Simulation summary

| compound | symmetry | case | functional | mean atomic volume [Å^3/atom] | measured |
|---|---|---|---|---|---|
| WMo5 | P4/mmm, no. 123 | -1.6% strain applied along the [001] axis | LDA | 15.1 | - |
| orthorhombic perovskite BaTiO3 | - | - | PBE | 13.5 | volume = 12.87 Å³/atom (diffraction) |
| Ni5AuZn6 | Pmmm, no. 47 | - | PBEsol | 12.1 | - |
| Hg3STe2 | P3m1, no. 156 | +0.75% strain applied along the [0001] axis | Stillinger-Weber (force field) | 30.6 | - |
| RbLaHf2O6 | P4/mmm, no. 123 | - | RPBE | 14.6 | - |
| BaSi | Cmcm, no. 63 | - | r2SCAN | 31.6 | volume = 30.97 Å³/atom (diffraction) |
| TiTaW6 | Pmmm, no. 47 | biaxially strained by -0.8% in the (001) plane | PET-MAD-S 1.6 (machine-learned potential) | 16.1 | - |
| ordered Si0.5Sn0.5 | R3m, no. 160 | -0.75% strain applied along the [11-20] axis | MACE-MPA-0 (machine-learned potential) | 27.4 | - |
| Sn2Ta4C3Ge3 | P3m1, no. 156 | - | rev-vdW-DF2 | 18.3 | - |
| ZrGe3O8 | Immm | - | SevenNet-0 (machine-learned potential) | 10.7 | - |
| wurtzite ZnSe | P6_3mc, no. 186 | biaxially strained by +0.75% in the (0001) plane | MS2 | 22.8 | unstrained ZnSe (P63mc): volume = 22.39 Å³/atom (diffraction) |
| ordered Mg0.25Cd0.25Zn0.5Te | P3m1, no. 156 | - | PBE | 32.5 | - |